Computed values

PBEsol run on tetragonal As2 Ca1 Pd2 in I4/mmm, No. 139, (001) plane strained biaxially by +3% finished: density of states within about 0.2 eV of the Fermi level = 0.370 states/eV per atom, energy relative to the unstrained cell = 10.12 meV/atom, mean in-plane stress, positive in tension = 2.904 GPa
PBEsol run on Na2LiSbO4 in P-6m2, +0.5% biaxial strain in the (0001) plane finished: energy relative to the unstrained cell = 0.277 meV/atom, mean in-plane stress, positive in tension = 0.895 GPa
PBEsol run on monoclinic ordered Sn0.4Ge0.6S0.4Te0.6 in Cm, No. 8 (remark: doubtful: the gap is so narrow that the bands may be inverted) finished: hole mass (harmonic mean over directions) = 0.103 m_e
PBEsol run on antiperovskite Co4N, in the unit cell of Mn4N finished: density of states within about 0.2 eV of the Fermi level = 1.350 states/eV per atom, spin polarisation near the Fermi level = -79.28 %, shear modulus (Hill average) = 106.1 GPa, Young's modulus (Hill average) = 276.5 GPa, elastic constant C11 = 431.2 GPa, elastic constant C12 = 136.6 GPa
r2SCAN run on ferroelectric LiNbO3 in R3c finished: hole mass (harmonic mean over directions) = 1.806 m_e
PBE run on tetragonal Co1 P2 Zr1 in P4/nmm, No. 129, +3% uniaxial deformation along [001] (remark: without LO-TO splitting) finished: highest zone-center phonon frequency = 380 cm⁻¹
PBEsol run on hexagonal As1 In1 in P63/mmc, No. 194 finished: density = 6.885 g/cm³, mean distance to the nearest neighbour = 2.841 Å, lattice constant a = 3.941 Å, lattice constant c = 6.805 Å, mean distance from the In site to its 6 nearest neighbours = 2.841 Å [expt.: As1 In1 (zincblende, F-43m): density 5.667 g/cm³]
RPBE run on tetragonal O4 Ta1 Y1 in P-4m2, No. 115 (remark: doubtful: it includes the strain energy of another functional's geometry) finished: formation energy = -2.8 eV per atom [expt.: O4 Ta1 Y1 (M' monoclinic, P2/c): formation enthalpy -2067 kJ/mol (powder, 298 K, oxide melt solution calorimetry with literature oxide enthalpies)]
WC run on tetragonal Cd1 Li2 Nb2 O7 in I4/mmm, No. 139, in the unit cell of Li2SrNb2O7 finished: mean electron effective mass = 0.43 electron masses
Tersoff (force field) run on monoclinic Ge1 Si2 in Cm, No. 8, (001) plane strained biaxially by -0.75% finished: energy relative to the unstrained cell = 1.164 meV/atom, mean in-plane stress, positive in tension = -1.193 GPa
LDA run on CaCu5-type LaCo5 finished: density of states within about 0.2 eV of the Fermi level = 1.766 states/eV per atom, spin polarisation near the Fermi level = -76.58 %, largest spin moment on one atom = 1.458 μB [expt.: ordered moment 1.76 μB (for Co, 293 K, time-of-flight neutron powder diffraction)]
r2SCAN run on TiNbRu4IrAl3 in Amm2 finished: density of states within about 0.2 eV of the Fermi level = 0.338 states/eV per atom
SevenNet-0 (machine-learned potential) run on Ga5AlPAs5 in P3m1 (remark: without LO-TO splitting) finished: highest zone-center phonon frequency = 333 cm⁻¹
PBEsol run on tetragonal N2 Nb1 Ti1 in P4/mmm, No. 123, +1% uniaxial deformation along [001] finished: mean transverse strain = -0.138 %
HSE06@PBE run on trigonal ordered In0.5Ga0.5S in P-3m1, No. 164, (0001) plane strained biaxially by +1.5% finished: computed smallest direct gap = 1.472 eV
PBE run on Cr1 Mo1 Pb2 Te6, sheet finished: work function = 4.9 eV